* α-PbO (P4/nmm): HSE06+D3 calculated least direct gap 3.31 eV, calculated band gap with spin-orbit coupling 1.71 eV, density 9.70 g/cm³, energy above competing phases -173 meV/atom; vs experimental value: smallest direct gap 2.84 eV (300 K, optical absorption), band gap 1.9 eV (tetragonal alpha-PbO, optical measurement), density 9.14 g/cm³ (litharge)
* Ca5YGe3 (Cccm): r²SCAN density 3.12 g/cm³, energy above competing phases 43 meV/atom, cohesive energy 3.61 eV/atom, states at Fermi level 0.49 per eV per atom
* Lu5GaTe4 (I4/m): r²SCAN bulk modulus 64 GPa
* CaNi3B2 (P6/mmm), (10-11) slab, nonmagnetic calculation: PBEsol surface energy 1.81 J/m2
* Ba3NiP2 (Pnma): r²SCAN+rVV10 calculated band gap 0.17 eV
* cesium graphite (P63/mmc), (0001) slab: r²SCAN surface energy 0.17 J/m2
* Ag2MgSnSe4 (I-42m): r²SCAN+rVV10 density 5.19 g/cm³, energy above competing phases 32 meV/atom, cohesive energy 3.35 eV/atom
* CoSn3Br3 (P21/m): r²SCAN+rVV10 bulk modulus 28 GPa
* WSi2N4 (P63/mmc): HSE06 formation energy -1.01 eV/atom
* LiGdHg10Se4S8 (P1), (0 2 -1) slab: r²SCAN+rVV10 (remark: perhaps lowered by a distortion) surface energy 0.42 J/m2
* V2P (Pnma), (112) surface: r²SCAN surface energy 1.99 J/m2
* In2(CN2)3 (P-31c): r²SCAN density 4.59 g/cm³, cohesive energy 4.75 eV/atom